{"compound": "WSbBr", "space_group": "P-6m2", "method": "SevenNet-0 (machine-learned potential)", "remark": "doubtful: it includes the strain energy of another functional's geometry", "energy of formation [eV per atom]": 0.16}
{"compound": "Mn6ZnSi4", "space_group": "R-3m", "method": "DFT (PBE)", "energy of formation [eV per atom]": -0.15}
{"compound": "ordered Sn0.2Si0.8C", "space_group": "Imm2", "method": "rSCAN", "remark": "doubtful: it includes the strain energy of another functional's geometry", "energy of formation [eV per atom]": -0.08}
{"compound": "β-Si3N4", "space_group": "P63/m", "system": "started as P63", "method": "PET-MAD-S 1.6 (machine-learned potential)", "energy of formation [eV per atom]": -1.30, "expt.": "formation enthalpy -828 kJ/mol (powder, 298.15 K, fluorine combustion calorimetry)"}
{"compound": "YGaO3", "space_group": "R32", "method": "MACE-MPA-0 (machine-learned potential)", "energy of formation [eV per atom]": -2.72}
{"compound": "Pd2SiO4", "space_group": "Fd-3m", "method": "DFT (PBEsol)", "energy of formation [eV per atom]": -1.04}
{"compound": "TlLuTe2", "space_group": "R-3m", "method": "TPSS", "remark": "doubtful: it includes the strain energy of another functional's geometry", "energy of formation [eV per atom]": -1.03}
{"compound": "Ta2Nb3N5", "space_group": "P-6m2", "method": "SCAN", "remark": "doubtful: it includes the strain energy of another functional's geometry", "energy of formation [eV per atom]": -1.26}
{"compound": "Zn2Ge", "space_group": "Fm-3m", "method": "DFT (PBEsol)", "energy of formation [eV per atom]": 0.09}
{"compound": "RbYOTe", "space_group": "Pmm2", "method": "MACE-MPA-0 (machine-learned potential)", "energy of formation [eV per atom]": -1.85}
{"compound": "zircon-type ZrSiO4", "method": "PW91", "energy of formation [eV per atom]": -3.24, "expt.": "formation enthalpy -2034.2 kJ/mol (zircon, 298 K)"}
{"compound": "Co2PdNiGe4", "space_group": "Pm", "method": "rSCAN", "remark": "doubtful: it includes the strain energy of another functional's geometry", "energy of formation [eV per atom]": -0.22}